Within HSE06+D3, Ga7AlSe5S3 (space group P3m1) (+0.75% biaxial strain in the (0001) plane) is found to have a length of lattice vector a of 3.720 angstrom, a lattice parameter c of 32.41 angstrom, a density ρ of 4.301 g/cm³, a mean NN distance of 2.416 angstrom, a shortest center-to-vertex distance in the Al coordination polyhedron of 2.432 angstrom and a first-shell Al bond distance (max.) of 2.503 angstrom.
Hf4MnCu intermetallic (space group P4/mmm) (-0.5% axial strain in the [100] direction) was studied in PBEsol, where its N(E) within ~0.2 eV of E_F equals 1.280 states/eV per atom, its spin polarisation of the electronic states near the Fermi level equals -19.11 %, its highest spin moment of any atom equals 0.344 μ_B, its elastic strain energy equals 0.224 meV/atom and its uniaxial stress (tension positive) equals -0.811 GPa.
Within PBEsol, rubidium samarium oxide (RbSmO2) (space group R-3m) is found to have a N(E) within ~0.2 eV of E_F of 1.605 states/eV per atom, a mean carrier speed at the Fermi energy of 0.527 10⁵ m/s, a spin polarisation of the electronic states near the Fermi level of 100 % and a highest spin moment of any atom of 5.034 μ_B.
Within r2SCANh, zinc mercury telluride (ZnHg2Te3) (space group Cmc21) is found to have a theoretical min. direct gap of 0.712 eV.
TiCoCuNi (space group F-43m) was studied in PET-OMat-S (machine-learned potential) (remark: doubtful: the cell is unstable against strain in DFT), where its elastic tensor component C11 equals 138.9 GPa, its elastic tensor component C12 equals 180.8 GPa and its elastic tensor component C44 equals 98.57 GPa.
Within r2SCAN+rVV10+SOC, 1T-NbS2 (space group P-3m1) (at 0.5 GPa) is found to have a N(E) within ~0.2 eV of E_F of 0.604 states/eV per atom and a mean carrier speed at the Fermi energy of 4.489 10⁵ m/s.
silver aluminum gallium oxide (Ag2AlGaO4) (space group P2/m) was studied in revM11, where its theoretical E_gap equals 8.33 eV.
rock-salt muriate of potash (space group Fm-3m) was studied in PBEsol, where its V/N equals 30.5 Å³/atom. In experiments on KCl (Fm-3m), the volume is 31.15 Å³/atom (diffraction).
ordered GeSe0.5Te0.5 (space group Pmn21) was studied in SCAN, where its theoretical min. direct gap equals 0.723 eV.
Within r²SCAN, Ba3La6CoNi2 (space group P-31m) is found to have a density ρ of 5.198 g/cm³, a mean NN distance of 3.136 angstrom, a length of lattice vector a of 7.252 angstrom, a lattice parameter c of 9.972 angstrom and a mean bond length between the Ni site and its 6 nearest neighbours of 2.843 angstrom.
Within PBEsol, Mg5Zr4 intermetallic (space group I4/mmm) (+1% (110) biaxial strain) is found to have a N(E) within ~0.2 eV of E_F of 0.737 states/eV per atom, an elastic strain energy of 1.151 meV/atom and a direction-averaged in-plane stress σ_ip (positive for tension) of 0.837 GPa.
Within SCAN+rVV10, Ru5Pt2Ni intermetallic (space group R-3m) is found to have a magnetic moment per atom of 0.49 Bohr magnetons per atom.
Within r2SCAN+D3(BJ), 4Hb-tantalum disulphide (space group P63/mmc) (+1% (0001) biaxial strain) is found to have a N(E) within ~0.4 eV of E_F of 0.521 states/eV per atom, an elastic strain energy of 2.968 meV/atom and a direction-averaged in-plane stress σ_ip (positive for tension) of 2.454 GPa.
Y2CoGa8 intermetallic (space group P4/mmm) was studied in PBEsol, where its N(E) within ~0.4 eV of E_F equals 0.343 states/eV per atom.
Mg2CdZnO4 (space group P3m1) (+2.4% biaxial strain in the (0001) plane, other dimensions held) was studied in HSE06, where its theoretical E_gap equals 2.24 eV.
Within r2SCAN-L, CsCl-type CoSi (space group Pm-3m) (-3% biaxial strain in the (001) plane) is found to have a V/N of 10.5 Å³/atom.
CoNiInSb (space group Pmma) (-3% biaxial strain in the (100) plane) was studied in r²SCAN, where its N(E) within ~0.2 eV of E_F equals 0.568 states/eV per atom, its spin polarisation of the electronic states near the Fermi level equals -30.08 % and its highest spin moment of any atom equals 0.728 μ_B.
Ba4Zn2PNAs2 (space group Pm) (-1.5% biaxial strain in the (001) plane) was studied in PBEsol, where its V/N equals 27.3 Å³/atom.
Ni4AgSe8 (space group F-43m) (+0.8% uniaxial strain along [111]) was studied in PBEsol+DMFT, where its maximum long-time d-shell magnetic moment in the paramagnetic phase equals 0.121 μ_B, its largest instantaneous d-shell moment m_inst equals 1.099 μ_B and its mass enhancement factor equals 1.150.
Ta2SnS2Se4 (space group P3m1) was studied in vdW-DF2, where its N(E) within ~0.2 eV of E_F equals 0.687 states/eV per atom.
NbAl4 intermetallic (space group I4/m) was studied in HSE06, where its V/N equals 16.1 Å³/atom.
Within HSE06, zirconium osmium silicide (Zr2OsSi2) (space group C2/m) is found to have an elastic-constant Debye temperature T_D of 471.0 K.
lanthanum nickel oxide (La2NiO4) (space group I4/mmm) (-1% (001) biaxial strain) was studied in MACE-MPA-0 (machine-learned potential), where its elastic strain energy equals 1.985 meV/atom and its direction-averaged in-plane stress σ_ip (positive for tension) equals -2.372 GPa.
Within r²SCAN, full-Heusler MnIr2Si (remark: doubtful: the cell is unstable against strain in DFT) is found to have an elastic tensor component C11 of 249.0 GPa, an elastic tensor component C12 of 277.1 GPa and an elastic tensor component C44 of 102.9 GPa.
Within r²SCAN, YHfFe2CGe2 (space group Cm) (at 5 GPa) is found to have a V/N of 14.4 Å³/atom.
Within HSE06, Mg6Pd2AlGa (space group Pmm2) (+1% uniaxial strain along [010]) is found to have a V/N of 19.4 Å³/atom.
Within LDA, CdGa3 (space group Cmmm) is found to have a N(E) within ~0.2 eV of E_F of 0.346 states/eV per atom and a mean carrier speed at the Fermi energy of 12.04 10⁵ m/s.
zirconium tungsten rhenium sulfide (Zr2WReS8) (space group Pmm2) (strained +3% in shear between [100] and [001]) was studied in r2SCAN+rVV10, where its N(E) within ~0.4 eV of E_F equals 0.353 states/eV per atom, its elastic strain energy equals 2.481 meV/atom and its tangential stress equals 1.345 GPa.
Within HSE06+D3(BJ), C12H12O4 (space group C2/m) (at 3 GPa) is found to have a theoretical min. direct gap of 5.883 eV.
titanium tritelluride (TiTe3) (space group P4/mmm) (-2% (110) biaxial strain) was studied in vdW-DF2, where its N(E) within ~0.2 eV of E_F equals 0.747 states/eV per atom, its mean carrier speed at the Fermi energy equals 5.223 10⁵ m/s, its spin polarisation of the electronic states near the Fermi level equals 58.60 % and its highest spin moment of any atom equals 1.981 μ_B.
nickel zinc germanide (Ni6ZnGe) (space group P-6m2) was studied in r²SCAN, where its V/N equals 11.0 Å³/atom.
Within r²SCAN, Ba7As3N2 (space group I4/mmm) is found to have a N(E) within ~0.4 eV of E_F of 0.548 states/eV per atom.